* Sc11CrW12O48 (space group P2/m): r²SCAN+U E$_{form}$ -2.86 eV atom⁻¹
* SrTi2O5 (space group C2): r²SCAN E$_{form}$ -3.39 eV atom⁻¹
* tetragonal Y$_2$GeO$_2$ (space group I4/mmm): r²SCAN E$_{form}$ -2.67 eV atom⁻¹
* Mg2NbN3 (space group P21/c): r²SCAN E$_{form}$ -1.24 eV atom⁻¹
* hexagonal Ce$_2$Mn$_3$Cu$_9$P$_7$ (cerium manganese copper phosphide) (space group P$\bar{6}$): r²SCAN E$_{form}$ -0.57 eV atom⁻¹
* triclinic Sr$_{16}$Ge$_7$WO$_{32}$ (space group P1): r²SCANh E$_{form}$ -2.73 eV atom⁻¹
* orthorhombic Y$_3$Fe$_2$Si$_3$ (yttrium iron silicide) (space group Cmcm): r²SCAN E$_{form}$ -0.64 eV atom⁻¹
* Pd6BiSb (space group Pmma): r²SCAN E$_{form}$ -0.31 eV atom⁻¹
* tetragonal Bi$_2$O$_2$Se (space group I4/mmm): HSEsol E$_{form}$ -0.97 eV atom⁻¹; vs measured: formation enthalpy -438 kJ/mol (give or take 0.035, at 298 K, from decomposition pressures)
* tetragonal Ca$_2$CdN$_2$ (calcium cadmium nitride) (space group I4/mmm): optB86b-vdW E$_{form}$ -0.71 eV atom⁻¹
* Sr3In2P4 (space group Pnnm): r²SCAN+rVV10 E$_{form}$ -1.03 eV atom⁻¹
* Pt7SnSb2 (space group I4/mmm): r²SCAN E$_{form}$ -0.34 eV atom⁻¹
* chalcopyrite ZnGeAs$_2$: HSE06+D3 E$_{form}$ -0.18 eV atom⁻¹; vs measured: formation enthalpy -73.2 kJ/mol
* monoclinic CdSnSbAs (space group Cc): r²SCAN E$_{form}$ -0.14 eV atom⁻¹
* trigonal MgCdTeS (space group P3m1): r²SCAN+rVV10 E$_{form}$ -0.96 eV atom⁻¹
* orthorhombic Ni$_2$N (nickel nitride) (space group Pnnm): r²SCAN E$_{form}$ 0.20 eV atom⁻¹
* Ba2ZrNb2O9 (space group P63/mmc): HSE E$_{form}$ -3.05 eV atom⁻¹
* tetragonal BaCuSeF (space group P4/nmm): r²SCAN+rVV10 E$_{form}$ -2.28 eV atom⁻¹
* Zr26FeP27 (space group Fm-3m): GGA-PBEsol E$_{form}$ -1.38 eV atom⁻¹
* rhombohedral Bi$_2$SnTe$_4$ (bismuth tin telluride) (space group R$\bar{3}$m): HSE06+D3 E$_{form}$ -0.27 eV atom⁻¹; vs measured: formation enthalpy -170.5 kJ/mol (298 K, EMF)
* trigonal Gd$_2$NBr$_2$ (space group P$\bar{3}$m1): r²SCAN+rVV10 E$_{form}$ -1.94 eV atom⁻¹
* Mg2CdZnS4 (space group Pmn21): r²SCAN E$_{form}$ -1.27 eV atom⁻¹
* perovskite YScO$_3$: r²SCAN E$_{form}$ -3.86 eV atom⁻¹
* InGaTe3 (space group Cc): r²SCAN E$_{form}$ -0.43 eV atom⁻¹